zircon-type hafnium orthosilicate by an optimally tuned hybrid (PBE-based) => tuned amount of Fock exchange in the short range 31.9 %, Wannier function spread (tuning orbital) 0.97 Å²
Be2GaSi2N5 (space group C2221) by HSE06 hybrid DFT => calculated smallest direct gap 4.81 eV, calculated E_g^SOC 4.75 eV
Rb7InBr4F4 (space group R3m) by r2SCAN meta-GGA => formation energy per atom -2.23 eV/atom
LiLaO(O2) (space group P21/c) by r2SCAN meta-GGA => shear modulus 32 GPa, Young's modulus E 86 GPa
Ti5Ge4 (space group Pnma) by DFT (PBEsol) => volume 15.6 Å³/atom
MgB4 (magnesium tetraboride) (space group Pnma), (210) slab by r2SCAN meta-GGA => valence band maximum below the vacuum level 4.32 eV
Sr2Cd2As3 (space group C2/m) by r2SCAN+rVV10 => formation energy per atom -0.93 eV/atom
Bi3Al3W2S13 (space group P312), (0001) surface by r2SCAN+rVV10 => valence band maximum below the vacuum level 4.37 eV
(013) Pt2GaSi surface (space group P21/m) by r2SCAN meta-GGA => WF 4.68 eV
W5OsSi2 (space group P4mm) by DFT-LDA => volume 14.4 Å³/atom
GdCu18In8Ga9O36 (space group P-3m1) by r2SCAN meta-GGA => volume 12.4 Å³/atom
Bi2O3 (bismuth(III) oxide) (space group Cmcm), non-spin-polarized by r2SCAN meta-GGA => volume 17.9 Å³/atom [lab value: Bi2O3 (P-421c): volume = 16.91 Å³/atom (diffraction)]